Computed values

vdW-DF-cx predicts that monoclinic lanthanum disulfide has a D_calc of 5.02 g cm⁻³ and an energy relative to competing phases of -15 meV/atom. Measurements on LaS2 (cubic) find a density of 4.83 g/cm³.
PBE gives Mn3CoB4 (Pm) a maximum local moment m_max of 1.80 μB, a μ_0M of 1.04 T, a magnitude of the spin polarization at the Fermi level of 35 % and an energy by which FM order is favored over the best competing order of 45 meV per magnetic atom.
r2SCAN gives U2Co2In (P4/mbm) a B_0 of 87 GPa.
r2SCAN predicts that Cs4Li2Sc4S9 (P3m1) has a calculated direct gap E_g^dir of 1.46 eV.
r2SCAN+rVV10 predicts that CsMnFeSe3 (Ama2) has a V/N of 28.3 Å³/atom.
r2SCAN gives MnFeScTe3 (P-6c2) a V/N of 24.3 Å³/atom.
vdW-DF-cx gives TlPt2Se3 (P-3m1) a net spin moment of 0.00 μ_B/atom.
PBE gives La5Mg3 (Cmmm) a B_0 of 31 GPa.
PBEsol+DMFT at 600 K with U = 4.2 eV, paramagnetic predicts that YTi6Cl16 (P-3m1) (u: 4.2, double counting: following, kelvin: 600) has a charge gap of the paramagnetic DMFT solution of 0.0 eV, a mass enhancement m*/m from DFT+DMFT of 1.8, a DMFT electronic specific heat coefficient per formula unit of 103.0 mJ/(mol K²), a maximum persistent local moment μ_loc (one Cartesian component, paramagnetic DMFT) of 0.5 μB and a largest unscreened (instantaneous) local moment along one axis within DMFT of 1.57 μB.
r2SCAN gives WReB (C2/m) a ΔE_f of -0.18 eV per atom.
r2SCAN predicts that FeCrF6 (R-3) has a ΔE_f of -2.86 eV per atom.
r2SCAN gives CeCo2Ni2Si (Cmmm) a D_calc of 8.37 g cm⁻³, an energy relative to competing phases of 65 meV/atom, a crystal binding energy relative to isolated atoms of 4.94 eV per atom and a density of states at the Fermi level of 0.72 per eV per atom.
r2SCAN+U gives Na2Fe3O6 (C2/m) a maximum local moment m_max of 3.95 μB, a μ_0M of 0.37 T and an energy by which FM order is favored over the best competing order of -6 meV per magnetic atom.
r2SCAN+rVV10 gives K2NiF4-type Sr2CrO4 a calculated E_g of 0.00 eV. When Sr2CrO4 (I4/mmm) is measured, the band gap is 0.3 eV (film, in-plane optical conductivity).
PBE gives Cs2LiAlSb2 (Ibam) a D_calc of 4.18 g cm⁻³ and a crystal binding energy relative to isolated atoms of 2.50 eV per atom.
r2SCAN gives spinel Lu2FeS4 a calculated E_g of 0.47 eV.